Computed values

[GFN1-xTB (tight binding)] Ga₂Al₃PAs₄ (Imm2), at 1 GPa: mean atomic volume = 22.0 Å³ per atom
[PBEsol] ZrHfCTe (P6₃mc): mean atomic volume = 17.3 Å³ per atom
[MACE-MPA-0 (machine-learned potential)] AlWMo (Fmm2): mean atomic volume = 15.4 Å³ per atom
[HSE06] Cu₂MgGeSe₃Te (Cm): mean atomic volume = 24.3 Å³ per atom
[rVV10] TiWSe₃Te (P3m1), biaxial ε_∥ = -3%, (0001) plane: mean atomic volume = 22.2 Å³ per atom
[PBEsol] Zn₆S₅Te (Cm): mean atomic volume = 20.5 Å³ per atom
[r²SCAN] MnPdLaGe₂ (I4̄m2), biaxial ε_∥ = +1%, (110) plane: mean atomic volume = 19.8 Å³ per atom
[LDA] W3TaSi2C6 (P3m1): mean atomic volume = 11.8 Å³ per atom
[r2SCAN0] Na2PdO2 (Cmc21): mean atomic volume = 12.6 Å³ per atom
[PET-OMat-S (machine-learned potential)] RhFeBaP₂ (I4̄m2): mean atomic volume = 19.2 Å³ per atom
[AM05] NbCo2 (Immm): mean atomic volume = 12.4 Å³ per atom; vs lab value: NbCo2 (Fd-3m): volume = 12.95 Å³/atom (diffraction)
[r2SCAN+rVV10] Al₄SrS₇ (C2/c): mean atomic volume = 24.0 Å³ per atom
[r²SCAN] Ga3AlAsP3 (Pm): mean atomic volume = 20.9 Å³ per atom
[vdW-DF-cx] CaPt2SiGe (I4mm): mean atomic volume = 18.1 Å³ per atom
[HSE06] GaZrSc₂C (P4/mmm): mean atomic volume = 17.8 Å³ per atom
[HISS+SOC] Pb₅CdS₂Se₄ (P1): mean atomic volume = 28.1 Å³ per atom
[LDA] HfRhPtZn (I-4m2): mean atomic volume = 14.9 Å³ per atom
[r²SCAN] ordered Ga₀.₈Al₀.₂P (Imm2): mean atomic volume = 20.3 Å³ per atom
[SCAN] MgNiAgIn (F-43m): mean atomic volume = 16.2 Å³ per atom
[AM05] CuCeGe (P6₃/mmc), biaxial ε_∥ = +0.8%, (0001) plane: mean atomic volume = 19.6 Å³ per atom; vs lab value: unstrained CuCeGe (P63/mmc): volume = 21.15 Å³/atom (diffraction)
[r2SCAN+D3(BJ)] InClBr2 (Cm): mean atomic volume = 29.9 Å³ per atom
[optB88-vdW] AlGaZnRu (F4̄3m): mean atomic volume = 14.4 Å³ per atom
[HSE06+D3(BJ)] NbTe₂ (R3m): mean atomic volume = 24.2 Å³ per atom; vs lab value: NbTe2 (C2/m): volume = 26.20 Å³/atom (diffraction)
[PET-OMAD-S+D3(BJ) (machine-learned potential)] GeHfO₄ (P2₁/c): mean atomic volume = 10.7 Å³ per atom; vs lab value: GeHfO4 (I41/a): volume = 10.34 Å³/atom (diffraction)
[PBEsol] Li2HfN2 (P-3m1): mean atomic volume = 9.8 Å³ per atom
[r2SCAN+SOC] WTaV₂Ge₈ (P1̄): mean atomic volume = 15.0 Å³ per atom
[CAM-B3LYP] ordered Ba₀.₅Ca₀.₅F (R3̄m): mean atomic volume = 26.4 Å³ per atom
[r²SCAN] ZnHgCd₂Se₄ (P3m1): mean atomic volume = 27.4 Å³ per atom
[r2SCAN+D3(BJ)] chalcopyrite MgSiAs2 (I-42d), -3% biaxial strain in the (001) plane: mean atomic volume = 22.5 Å³ per atom
[optPBE-vdW] NbSb (P2₁3): mean atomic volume = 20.6 Å³ per atom
[r²SCAN] Cd₂HgS₂Se (R3m): mean atomic volume = 26.7 Å³ per atom
[PBEsol] Sr6CuN (C2/m): mean atomic volume = 37.3 Å³ per atom